Calculated properties

monoclinic CdSr2O3 (#15) / MACE-MPA-0 (machine-learned potential) / transverse elastic wave velocity in the polycrystal 3.035 km s⁻¹ / θD^el 397.3 K
S (I4/mmm), at 3 GPa / LDA (remark: without LO-TO splitting) / highest phonon wavenumber at q = 0 (without LO–TO splitting) 724 cm^-1; vs measured: S (Fddd) at ambient pressure: highest zone-centre phonon = 476.8 cm⁻¹ (vibrational spectroscopy below 20 K)
LiSb3O4Br2 (Amm2) / MACE-MPA-0 (machine-learned potential) / average volume per atom 18.3 Å3/atom
orthorhombic In4NAs3 (#25), (001) biaxial strain, ε = -0.75% / r2SCAN / calculated bandgap energy 0.00 eV